Benchmark for C5H6N2O4 (P-1)

Volume: calculated: r2SCAN+rVV10 9.05 Å³/atom; rVV10 9.321 Å³/atom; r2SCAN+D3(BJ) 9.202 Å³/atom; r2SCAN+D3(BJ)-ATM 9.286 Å³/atom; HSE06+D3 9.477 Å³/atom | expt.: 9.88 Å³/atom (293 K, diffraction)